Simulation summary

[GGA-PBE] L10 PtCo (#123), spins antiparallel between neighbouring (001) planes: electronic density of states near the Fermi level (within about 0.4 eV) = 1.337 states/eV per atom, largest local magnetic moment (spin contribution) = 1.885 Bohr magnetons, ħω_p (directional average) = 4.525 eV, intraband plasma energy for polarisation parallel to the basal plane = 4.579 eV, Drude plasma energy ħω_p along the c axis = 4.413 eV, direction-averaged resistivity scaling figure of merit (ρ0λ) = 8.368 10⁻¹⁶ Ω m²; vs experiment: PtCo (P4/mmm): ordered moment 1.7 μB (for Co, on a powder)
[GGA-PBE] tetragonal Ni9PtFe2 (#123): electronic density of states near the Fermi level (within about 0.4 eV) = 1.092 states/eV per atom, spin polarization ratio near the Fermi energy = -54.27 %, largest local magnetic moment (spin contribution) = 2.875 Bohr magnetons
[r²SCAN] orthorhombic NiCo3Si8 (#65): electronic density of states near the Fermi level (within about 0.4 eV) = 0.241 states/eV per atom
[optB88-vdW] hexagonal SnW3Se6Te2 (#187): electronic density of states near the Fermi level (within about 0.4 eV) = 0.241 states/eV per atom